With PBEsol, we obtain for HfTiV2O8 (Cm) a lattice constant a of 10.55 Å, a lattice constant b of 3.855 Å, a lattice constant c of 7.475 Å, a density of 5.359 g/cm³, a mean distance to the nearest neighbour of 1.862 Å and a β of the conventional cell of 111.5 °.
Calculations on a (11-20)-oriented As<sub>2</sub>Ga<sub>2</sub>InSb surface (P3m1, No. 156) (4.3 Å thick) with PET-MAD-S 1.6+D3(BJ) (machine-learned potential) yield a surface energy of 0.52 J/m2.
With LDA (VWN), we obtain for Cr<sub>W</sub> in Mo<sub>2</sub>W (P-3m1, No. 164) (dopant: Cr, 25%) a density of states within about 0.4 eV of the Fermi level of 0.695 states/eV per atom.
In the lab, NNb (phase not stated) shows a work function of 3.92 eV. With PBE, we obtain for a (10-10)-oriented anti-NiAs-type NNb surface (10.2 Å thick) a work function of 3.10 eV.
Calculations on a thin (100)-oriented layer of InPd<sub>3</sub> (thickness ≈ 8 Å, indexed as {110} in the underlying tetragonal cell, Tl substituted for the outermost In) with PBEsol yield a theoretical band gap of 0.00 eV.
As measured, Ni2Sc2Sn (P4/mbm) has a = 7.093, c = 3.38 Å (diffraction). With PBEsol, we obtain for Ni<sub>2</sub>Sc<sub>2</sub>Sn (P4/mbm, No. 127) a lattice constant a of 7.008 Å and a lattice constant c of 3.356 Å.
With HSE06, we obtain for a two-dimensional structure of GeMgO<sub>4</sub>Sn<sub>2</sub> a theoretical band gap of 3.35 eV.
In experiments on BaCoO3 (P-6m2), the volume is 13.11 Å³/atom (diffraction). Calculations on 2H-BaCoO<sub>3</sub> with SevenNet-0 (machine-learned potential) yield a volume of 13.7 Å³/atom.